Compound; Symmetry; Case; Functional; Remark; Result; experimental value
UPt2Sn; #194; (0001) plane strained biaxially by +2.4%, remaining dimensions unchanged; r²SCAN; -; net magnetic moment μ 0.52 Bohr magnetons per atom; -
ordered CuAlSe0.5Te1.5; #5; -; SevenNet-0 (machine-learned potential); -; "Hill-averaged shear modulus GH 17.12 GPa; VRH Young's modulus 46.40 GPa; Poisson's ratio from the Hill-averaged bulk and shear moduli 0.355; polycrystalline longitudinal sound velocity 3.888 km/s; vt (polycrystal) 1.844 km/s; Debye temperature (elastic) 207.2 K"; -
ordered CdSe0.5Te0.5; #160; with the lattice vectors of Hg2SeTe; Stillinger-Weber (force field); -; B0 47 GPa; -
rock salt mercury(II) selenide; #225; initial structure: I4/mmm; OFR2; -; mean atomic volume 23.1 Å3/atom; HgSe (F-43m): volume 28.15 Å³/atom (diffraction)
MoFe7; #187; -; GGA-PBEsol; -; "elastic stiffness constant C33 542.2 GPa; elastic stiffness constant C44 161.9 GPa; Poisson's ratio from the Hill-averaged bulk and shear moduli 0.257; polycrystalline longitudinal sound velocity 7.110 km/s; vt (polycrystal) 4.066 km/s; Debye temperature (elastic) 612.6 K"; -
PoSe2; #166; +1% uniaxial strain parallel to [1-100]; SCAN; -; calculated direct band gap 0.388 eV; -
La2SbTe; #67; -; r²SCAN; -; formation energy from the elements -1.73 eV atom⁻¹; -
Fe3Pd2Ni; #74; ε_biax = +1.6% in the (001) plane; r²SCAN; -; mean atomic volume 13.0 Å3/atom; -
tetragonal scheelite bismuth orthovanadate; -; -; SCAN; -; formation energy from the elements -2.11 eV atom⁻¹; -
H8Zn3P2O12; #14; -; PBEsol+U; -; mean atomic volume 8.4 Å3/atom; H8Zn3P2O12 (Pnma): volume 9.72 Å³/atom (diffraction)
MgCd5S3Te3; #156; with the lattice vectors of MgHg5S3Te3; M08-SO; -; calculated energy band gap 2.47 eV; -
CdTiN2; I-42d; on the lattice of ZnTiN2; GGA-PBEsol; -; "mean nearest-neighbour distance 1.914 Å; mean distance between the cadmium site and the 4 closest atoms 2.114 Å"; -
W3VN4; #42; -; r²SCAN; -; "crystallographic density Dx 13.87 g/cm³; mean nearest-neighbour distance 2.140 Å; a 5.681 Å; unit-cell parameter b 11.28 Å; lattice constant c 9.845 Å; mean distance between the vanadium site and the 6 closest atoms 2.152 Å"; -
Zr2NbSb; P4/mmm; -; PET-OMat-S (machine-learned potential); -; min. optical phonon freq. at Γ (imag. as negative) 120.0 cm-1; -
ordered In0.5Al0.5P0.5As0.5; #156; -; MGGAC; -; mh* (harmonic average over directions) 0.318 m₀; -
Mn3IrRhSe8; Cm; at 2 GPa; HSE; not the ground state; "density of states within about 0.4 eV of the Fermi energy 0.210 states/eV per atom; spin polarisation of the electronic states near the Fermi level 94.05 %; highest spin magnetic moment among all atomic sites 4.297 μ_B"; -
Ru2Ni3Al3Si2; #38; ε_biax = +2% in the (001) plane; HSE; -; calculated energy band gap 0.00 eV; -
ordered Zr0.75Ti0.25Se2; #65; -; SOGGA; -; mean atomic volume 24.7 Å3/atom; -
CdGa4S7; C2/c; -; r²SCAN; -; mean atomic volume 22.9 Å3/atom; -
ordered Sn0.375Ge0.625S; #8; Cm-ordered, unlike-pair fraction 12%; BLYP; doubtful: it includes the strain energy of another functional's geometry; ΔE relative to the Cm ordered structure (25% unlike pairs) -2.653 meV per atom; -
Pd2AuMg; P42/mmc; -; PET-OMat-S (machine-learned potential); -; "elastic stiffness constant C11 118.4 GPa; elastic stiffness constant C12 129.7 GPa; elastic stiffness constant C13 115.4 GPa; elastic stiffness constant C33 130.8 GPa; elastic stiffness constant C44 76.78 GPa"; -
SrCuMg2F8; #65; -; r²SCAN; -; highest spin magnetic moment among all atomic sites 0.799 μ_B; -
CuInBr4; C2/m; -2.4% biaxial strain in the (100) plane; rev-vdW-DF2; -; "elastic strain energy 6.953 meV per atom; mean in-plane stress σ∥ (positive = tensile) -1.715 GPa"; -
C6Al2Cl10N2S4; #2; 3 GPa; rVV10; -; mean atomic volume 18.9 Å3/atom; C6Al2Cl10N2S4 (P-1) at ambient pressure: volume 22.63 Å³/atom (293 K, diffraction)
BaGe3Te4; Pm; -0.75% biaxial strain in the (100) plane; GLLB-SC; -; effective mass of electrons 0.29 m₀; -
SrLi2Ag; #63; -; r²SCAN; doubtful; density of states within about 0.2 eV of the Fermi energy 0.445 states/eV per atom; -
Ba3SrTaNbO9; #156; ε_biax = +2% in the (0001) plane; G0W0+BSE; -; "binding energy of the lowest zero-momentum exciton 0.741 eV; first bright exciton energy EX 4.647 eV; BSE refractive index at 589 nm 2.107"; -
MoSnO2; #156; -; LDA; -; mean atomic volume 12.9 Å3/atom; -
Y2Re2CSi2; #12; -; r²SCAN; -; mean atomic volume 17.1 Å3/atom; -
Sr4CoAg3; #166; -; r²SCAN; not the ground state; "vt (polycrystal) 1.669 km/s; Debye temperature (elastic) 180.1 K"; -
Au2In2Sb; #164; -; r²SCAN; doubtful; density of states within about 0.2 eV of the Fermi energy 0.359 states/eV per atom; -
SiSeS; #57; Pbcm-ordered, unlike-pair fraction 33%; r²SCAN+D3(BJ); -; calculated direct band gap 2.731 eV; -